{"formula": "PtIr2Fe", "sg": "I-4m2, no. 119", "case": "Ru replacing Fe, site fraction 1/8", "xc": "r²SCAN+rVV10", "density of states within about 0.4 eV of the Fermi level [states/eV per atom]": 0.838, "spin polarisation near the Fermi level [%]": -7.43, "net spin moment of the cell [μB]": 25.81, "largest spin moment on one atom [μB]": 3.391}
{"formula": "Cu2NiRu", "sg": "R3m, no. 160", "xc": "DFT-r2SCAN", "remark": "doubtful: the cells may be in different spin or electronic states, so their differences needn't come from the stated change", "density of states within about 0.2 eV of the Fermi level [states/eV per atom]": 0.878}
{"formula": "Lu2S2Te", "sg": "Immm", "case": "(010) surface, 13.1 Å film", "xc": "DFT (LDA)", "remark": "doubtful: it includes the strain energy of another functional's geometry", "surface energy [J/m2]": 0.55}
{"formula": "NiFe5", "sg": "P-1, no. 2", "xc": "DFT-r2SCAN", "volume [Å³/atom]": 11.6}
{"formula": "CuAg6", "sg": "I4/mmm, no. 139", "case": "neutral Ag vacancy (site 2 of 3), 35-site supercell", "xc": "DFT (LDA)", "density of states within about 0.4 eV of the Fermi level [states/eV per atom]": 0.265}
{"formula": "K5AuI4", "sg": "I4/mmm", "case": "neutral K vacancy (next to 4 Au and 2 I), 30-atom cell", "xc": "SCAN+rVV10", "calculated gap between filled and empty levels [eV]": 0.000}
{"formula": "Cr4N", "sg": "Fdd2, no. 43", "xc": "EV93", "calculated band gap [eV]": 0.00}
{"formula": "germanium dioxide", "sg": "I-42d, no. 122", "case": "neutral O vacancy, 24-site supercell", "xc": "rev-vdW-DF2", "calculated widest gap near the Fermi level [eV]": 3.454, "calculated gap between filled and empty levels [eV]": 3.454, "expt.": "undoped GeO2 (rutile, P42/mnm): band gap = 4.68 eV"}
{"formula": "In2GaAs2Sb", "sg": "P-3m1", "case": "(10-10) surface, 13.6 Å film", "xc": "DFT-HSE06", "remark": "doubtful: it includes the strain energy of another functional's geometry", "surface energy [J/m2]": 0.59}
{"formula": "Sn6GaBa2", "sg": "Fm-3m, no. 225", "case": "Al replacing Ga, site fraction 1/4", "xc": "SCAN+rVV10", "remark": "doubtful: it includes the strain energy of another functional's geometry", "substitution energy [eV]": 0.16}
{"formula": "AuY6Se5", "sg": "C2/m, no. 12", "case": "(010) surface, film 18.2 angstroms in thickness", "xc": "DFT-HSE06", "work function [eV]": 2.72}
{"formula": "BiIrSe", "sg": "P2_13, no. 198", "xc": "HSEsol", "median energy of the optical transitions [eV]": 3.284}
{"formula": "ZnNiGaO4", "sg": "Imma", "xc": "r²SCAN+rVV10", "density of states within about 0.4 eV of the Fermi level [states/eV per atom]": 0.174, "spin polarisation near the Fermi level [%]": 99.88, "largest spin moment on one atom [μB]": 0.913}
{"formula": "Bi4S5Se", "sg": "C2/m, no. 12", "case": "(010) surface, film 8.1 angstroms in thickness", "xc": "DFT (LDA)", "remark": "doubtful: it includes the strain energy of another functional's geometry", "surface energy [J/m2]": 0.39}
{"formula": "Bi2Se2Te", "sg": "Immm, no. 71", "xc": "DFT-HSE06", "calculated band gap [eV]": 0.85, "expt.": "Bi2Se2Te (alloy, R-3m): band gap = 0.25 eV (ARPES at 10-80 K)"}
{"formula": "L12 Cu3Pt", "xc": "PET-MAD-S 1.6 (machine-learned potential)", "volume [Å³/atom]": 12.5}